Simulation summary

Ir$_{2}$LaO$_{6}$ (space group P$\bar{3}$1m, no. 162)
functional: DFT (r2SCAN)
shear elastic modulus: 43.2 GPa
tensile modulus: 118 GPa
Poisson's coefficient ν: 0.37
ρ$_{calc}$: 8.38 g/cm³
bulk modulus (K): 144 GPa
universal anisotropy factor A$_{U}$: 0.77

W$_{2}$C (space group Pnnm, no. 58)
functional: DFT (r2SCAN)
shear elastic modulus: 176 GPa
tensile modulus: 452 GPa
Poisson's coefficient ν: 0.29
ρ$_{calc}$: 16.9 g/cm³
bulk modulus (K): 351 GPa
universal anisotropy factor A$_{U}$: 0.16
experimental value: W2C (P-31m): Poisson's ratio = 0.286 (polycrystal); W2C (phase not stated): Young's modulus = 419.72 GPa (293 K), density = 17.15 g/cm³ (given as specific gravity)

BiNiTe (space group P3m1)
functional: r2SCAN+rVV10
shear elastic modulus: 20.2 GPa
tensile modulus: 53.6 GPa
Poisson's coefficient ν: 0.33
ρ$_{calc}$: 9.28 g/cm³
bulk modulus (K): 49.1 GPa
universal anisotropy factor A$_{U}$: 1.8

KLi2(OH)3 (space group P21/m)
functional: r2SCAN+rVV10
shear elastic modulus: 21.4 GPa
tensile modulus: 54.3 GPa
Poisson's coefficient ν: 0.27
ρ$_{calc}$: 2.09 g/cm³
bulk modulus (K): 38.9 GPa
universal anisotropy factor A$_{U}$: 0.50

Cu$_{3}$PdY$_{4}$ (space group Pmm2, no. 25)
functional: DFT (r2SCAN)
shear elastic modulus: 21.4 GPa
tensile modulus: 58.6 GPa
Poisson's coefficient ν: 0.37
ρ$_{calc}$: 6.22 g/cm³
bulk modulus (K): 74.5 GPa
universal anisotropy factor A$_{U}$: 0.75

OsCuBa$_{2}$O$_{6}$ (space group I4/mmm, no. 139)
functional: DFT (r2SCAN)
shear elastic modulus: 50.8 GPa
tensile modulus: 134 GPa
Poisson's coefficient ν: 0.32
ρ$_{calc}$: 7.78 g/cm³
bulk modulus (K): 118 GPa
universal anisotropy factor A$_{U}$: 1.1

Ga$_{2}$AgMg$_{3}$Y$_{3}$ (space group P$\bar{6}$2m, no. 189)
functional: DFT (r2SCAN)
shear elastic modulus: 42.7 GPa
tensile modulus: 105 GPa
Poisson's coefficient ν: 0.23
ρ$_{calc}$: 4.76 g/cm³
bulk modulus (K): 64.6 GPa
universal anisotropy factor A$_{U}$: 0.56

AlZn$_{3}$Pt$_{4}$Ca$_{2}$ (space group P$\bar{4}$m2, no. 115)
functional: DFT (r2SCAN)
shear elastic modulus: 28.0 GPa
tensile modulus: 77.4 GPa
Poisson's coefficient ν: 0.38
ρ$_{calc}$: 9.77 g/cm³
bulk modulus (K): 107 GPa
universal anisotropy factor A$_{U}$: 0.27

Pt$_{3}$Sr$_{2}$O$_{8}$ (space group C2/m, no. 12)
functional: DFT (r2SCAN)
shear elastic modulus: 40.7 GPa
tensile modulus: 110 GPa
Poisson's coefficient ν: 0.35
ρ$_{calc}$: 8.02 g/cm³
bulk modulus (K): 122 GPa
universal anisotropy factor A$_{U}$: 0.69

BiGa$_{8}$As$_{7}$ (space group F$\bar{4}$3m, no. 216)
functional: DFT (r2SCAN)
shear elastic modulus: 43.3 GPa
tensile modulus: 107 GPa
Poisson's coefficient ν: 0.23
ρ$_{calc}$: 5.63 g/cm³
bulk modulus (K): 66.7 GPa
universal anisotropy factor A$_{U}$: 0.42

MnLiP$_{3}$O$_{9}$ (space group P2$_{1}$2$_{1}$2$_{1}$, no. 19)
functional: r2SCAN+U
shear elastic modulus: 38.8 GPa
tensile modulus: 99.9 GPa
Poisson's coefficient ν: 0.29
ρ$_{calc}$: 3.09 g/cm³
bulk modulus (K): 78.5 GPa
universal anisotropy factor A$_{U}$: 0.43

AlVTi$_{2}$ (space group P4/mmm, no. 123)
functional: DFT (r2SCAN)
shear elastic modulus: 50.6 GPa
tensile modulus: 134 GPa
Poisson's coefficient ν: 0.32
ρ$_{calc}$: 4.53 g/cm³
bulk modulus (K): 126 GPa
universal anisotropy factor A$_{U}$: 2.5

WTb$_{3}$B$_{7}$ (space group Cmcm, no. 63)
functional: DFT (r2SCAN)
shear elastic modulus: 153 GPa
tensile modulus: 356 GPa
Poisson's coefficient ν: 0.17
ρ$_{calc}$: 9.22 g/cm³
bulk modulus (K): 177 GPa
universal anisotropy factor A$_{U}$: 0.13

MgIr2 (space group P63/mmc)
functional: DFT (r2SCAN)
shear elastic modulus: 64.0 GPa
tensile modulus: 175 GPa
Poisson's coefficient ν: 0.37
ρ$_{calc}$: 14 g/cm³
bulk modulus (K): 217 GPa
universal anisotropy factor A$_{U}$: 1.2

BiAsTe$_{3}$ (space group P2$_{1}$/m, no. 11)
functional: r2SCAN+rVV10
shear elastic modulus: 14.1 GPa
tensile modulus: 36.6 GPa
Poisson's coefficient ν: 0.29
ρ$_{calc}$: 6.74 g/cm³
bulk modulus (K): 28.9 GPa
universal anisotropy factor A$_{U}$: 0.79

MgO (space group R$\bar{3}$m, no. 166)
functional: DFT (r2SCAN)
shear elastic modulus: 97.6 GPa
tensile modulus: 245 GPa
Poisson's coefficient ν: 0.25
ρ$_{calc}$: 3.57 g/cm³
bulk modulus (K): 164 GPa
universal anisotropy factor A$_{U}$: 1.5
experimental value: MgO (Fm-3m): shear modulus = 131 GPa, Young's modulus = 310 GPa (ceramic, typical value); MgO (cubic, Fm-3m): Poisson's ratio = 0.175 (polycrystal, 293 K); MgO (halite, Fm-3m): bulk modulus = 162 GPa; MgO (periclase, Fm-3m): density = 3.6 g/cm³ (298 K)

Ti$_{3}$La$_{2}$O$_{9}$ (space group P$\bar{1}$, no. 2)
functional: DFT (r2SCAN)
shear elastic modulus: 39.2 GPa
tensile modulus: 107 GPa
Poisson's coefficient ν: 0.36
ρ$_{calc}$: 5.07 g/cm³
bulk modulus (K): 127 GPa
universal anisotropy factor A$_{U}$: 1.6

Ir$_{5}$NbTi$_{4}$ (space group P4/mmm, no. 123)
functional: DFT (r2SCAN)
shear elastic modulus: 95.9 GPa
tensile modulus: 255 GPa
Poisson's coefficient ν: 0.33
ρ$_{calc}$: 13.7 g/cm³
bulk modulus (K): 250 GPa
universal anisotropy factor A$_{U}$: 0.31

Ni$_{8}$MgCa$_{3}$ (space group R3m, no. 160)
functional: DFT (r2SCAN)
shear elastic modulus: 50.2 GPa
tensile modulus: 130 GPa
Poisson's coefficient ν: 0.30
ρ$_{calc}$: 5.87 g/cm³
bulk modulus (K): 108 GPa
universal anisotropy factor A$_{U}$: 0.16

Cu2ZrTe2S (space group C2/m)
functional: DFT (r2SCAN)
shear elastic modulus: 23.1 GPa
tensile modulus: 59.6 GPa
Poisson's coefficient ν: 0.29
ρ$_{calc}$: 5.94 g/cm³
bulk modulus (K): 44.8 GPa
universal anisotropy factor A$_{U}$: 0.69

Sn$_{3}$Co$_{2}$Mn (space group Cmmm, no. 65)
functional: DFT (r2SCAN)
shear elastic modulus: 59.7 GPa
tensile modulus: 149 GPa
Poisson's coefficient ν: 0.25
ρ$_{calc}$: 8.19 g/cm³
bulk modulus (K): 98.6 GPa
universal anisotropy factor A$_{U}$: 0.15

RhLa$_{3}$ (space group Cmcm, no. 63)
functional: DFT (r2SCAN)
shear elastic modulus: 14.5 GPa
tensile modulus: 37.1 GPa
Poisson's coefficient ν: 0.28
ρ$_{calc}$: 6.80 g/cm³
bulk modulus (K): 26.8 GPa
universal anisotropy factor A$_{U}$: 0.32

Pd9Bi2Sb (space group P4/mmm)
functional: DFT (r2SCAN)
shear elastic modulus: 27.0 GPa
tensile modulus: 76.2 GPa
Poisson's coefficient ν: 0.41
ρ$_{calc}$: 12.2 g/cm³
bulk modulus (K): 144 GPa
universal anisotropy factor A$_{U}$: 0.08

ZrHfO$_{4}$ (space group P$\bar{1}$, no. 2)
functional: DFT (r2SCAN)
shear elastic modulus: 97.5 GPa
tensile modulus: 251 GPa
Poisson's coefficient ν: 0.29
ρ$_{calc}$: 7.92 g/cm³
bulk modulus (K): 186 GPa
universal anisotropy factor A$_{U}$: 0.65